| Crystal | Symmetry | Case | Functional | Remark | Result | experiment |
|---|---|---|---|---|---|---|
| CsScS2 | R-3m, no. 166 | - | TPSSh | - | calculated maximum gap around the Fermi energy 2.390 eV; calculated HOMO-LUMO gap 2.390 eV | - |
| B7P4AsSb2 | Cm | - | HISS | - | calculated maximum gap around the Fermi energy 1.630 eV; calculated HOMO-LUMO gap 1.630 eV | - |
| antiperovskite Ca3SnO | Pm-3m, no. 221 | substitutional Cl impurity at the Sn site (Cl(Sn)), 1 of 7 replaced | EV93 | - | calculated maximum gap around the Fermi energy 0.301 eV; calculated HOMO-LUMO gap 0.000 eV | - |
| Ge8S3Te5 | Pm | Se substituting for Te (site 1 of 5), 1 in 10 | HSE06 hybrid DFT | - | calculated maximum gap around the Fermi energy 0.282 eV; calculated HOMO-LUMO gap 0.282 eV | - |
| In3Ga2P2Sb3 | C2 | neutral Ga vacancy, 30-atom cell | HSE06 hybrid DFT | - | calculated maximum gap around the Fermi energy 0.553 eV; calculated HOMO-LUMO gap 0.000 eV | - |
| stannite-type copper cadmium tin selenide | - | - | SCAN+rVV10 | - | calculated maximum gap around the Fermi energy 0.542 eV; calculated HOMO-LUMO gap 0.000 eV | band gap = 0.94 eV (stannite, direct) |
| δ-strontium metasilicate | - | substitutional Lu impurity at the Sr site (Lu(Sr)) (site 3 of 3), 1 of 6 replaced | DD-PBE0 | - | calculated maximum gap around the Fermi energy 5.304 eV; calculated HOMO-LUMO gap 1.768 eV; net spin magnetic moment per cell 1 μ_B; highest spin moment of any atom 0.110 μ_B | - |
| Ruddlesden-Popper strontium orthotitanate | I4/mmm, no. 139 | substitutional Ru impurity at the Ti site (Ru(Ti)), 1 of 5 replaced | HSE06 hybrid DFT | doubtful | calculated maximum gap around the Fermi energy 2.006 eV | undoped Sr2TiO4 (I4/mmm): band gap = 3.25 eV (powder, photoelectrochemical photocurrent spectrum) |
| Co2B2O5 (cobalt pyroborate) | P-1, no. 2 | substitutional Cd impurity at the Co site (Cd(Co)) (site 2 of 2), 1 of 8 replaced | sX-LDA | - | calculated maximum gap around the Fermi energy 4.851 eV; calculated HOMO-LUMO gap 4.851 eV; net spin magnetic moment per cell 21 μ_B; highest spin moment of any atom 2.839 μ_B | - |
| BaAs2P | C2/m | Si substituting for P, 1 in 8 | HSE06 hybrid DFT | - | calculated maximum gap around the Fermi energy 0.834 eV; calculated HOMO-LUMO gap 0.000 eV | - |
| Rb5CoTeO2 | P4/mmm, no. 123 | substitutional Cs impurity at the Rb site (Cs(Rb)) (10-fold site), 1 of 20 replaced | HSE06 hybrid DFT | doubtful | calculated maximum gap around the Fermi energy 1.855 eV | - |
| ferroelectric LiTaO3 | R3c | Be substituting for Li, 1 in 8 | DFT (PBEsol) | - | calculated maximum gap around the Fermi energy 3.499 eV; calculated HOMO-LUMO gap 0.000 eV | undoped LiTaO3 (R3c): band gap = 4.53 eV (powder, diffuse reflectance) |
| KNaS | P4/nmm | neutral K vacancy, 24-atom cell | HSE06 hybrid DFT | doubtful: the k-mesh, or the interpolation on it, may be too coarse | calculated maximum gap around the Fermi energy 3.433 eV | - |
| SrZn2F6 | P-31m, no. 162 | neutral vacancy on the F sublattice (V(F)), 27-atom host supercell | DD-RSH-CAM | - | calculated maximum gap around the Fermi energy 6.036 eV; calculated HOMO-LUMO gap 3.977 eV; net spin magnetic moment per cell 1 μ_B; highest spin moment of any atom 0.078 μ_B | - |
| gamma-gallium selenide | R3m, no. 160 | substitutional Te impurity at the Se site (Te(Se)) (site 2 of 2), 1 of 14 replaced | PBEsol+D3 | - | calculated maximum gap around the Fermi energy 0.824 eV; calculated HOMO-LUMO gap 0.824 eV | undoped GaSe (R3m): band gap = 2.1 eV (Photoluminescence) |
| Na6P2SbSe7 | Cm, no. 8 | close dopant pair | HSE12s | - | calculated maximum gap around the Fermi energy 0.873 eV; calculated HOMO-LUMO gap 0.873 eV | - |
| CaWO4 (calcium tungstate) | C2/c, no. 15 | substitutional vanadium impurity at the W site, 1 of 4 replaced | HSE06 hybrid DFT | - | calculated maximum gap around the Fermi energy 3.945 eV; calculated HOMO-LUMO gap 0.572 eV; net spin magnetic moment per cell 1 μ_B; highest spin moment of any atom 0.250 μ_B | - |
| ZnTiNb2O8 | P2, no. 3 | substitutional Al impurity at the Zn site (Al(Zn)), 1 of 4 replaced | HSE06 hybrid DFT | - | calculated maximum gap around the Fermi energy 3.721 eV; calculated HOMO-LUMO gap 0.000 eV; net spin magnetic moment per cell 1 μ_B; highest spin moment of any atom 0.200 μ_B | - |
| Mg3Pb4Se7 | C2/m, no. 12 | - | HSE06 hybrid DFT | - | calculated maximum gap around the Fermi energy 1.251 eV; calculated HOMO-LUMO gap 1.251 eV | - |
| Ca2CdO3 | P-3m1, no. 164 | - | ωB97X | - | calculated maximum gap around the Fermi energy 8.863 eV; calculated HOMO-LUMO gap 8.863 eV | - |
| MgZn2S3 | Cmc21, no. 36 | - | r2SCAN meta-GGA | - | calculated maximum gap around the Fermi energy 3.249 eV; calculated HOMO-LUMO gap 3.249 eV | - |
| CsKAgSb | P21/m, no. 11 | neutral antisite Ag on the K sublattice (Ag(K)), 32-atom host supercell | DFT (PBEsol) | - | calculated maximum gap around the Fermi energy 0.865 eV; calculated HOMO-LUMO gap 0.865 eV | - |
| MgSiO3 post-perovskite | Cmcm | Se substituting for Si, 25% Se | HSE06 hybrid DFT | - | calculated maximum gap around the Fermi energy 3.077 eV; calculated HOMO-LUMO gap 3.077 eV | undoped MgSiO3 (enstatite, Pbca): band gap = 8.8 eV (300 K, normal-incidence specular reflectance) |
| monoclinic WO3 | P21/c | Ni substituting for W (site 2 of 2), 1 in 8 | HSE06 hybrid DFT | doubtful: the cell isn't fully relaxed | calculated maximum gap around the Fermi energy 1.630 eV; calculated HOMO-LUMO gap 1.630 eV; net spin magnetic moment per cell 2 μ_B; highest spin moment of any atom 0.954 μ_B | undoped WO3 (P21/c): band gap = 2.75 eV |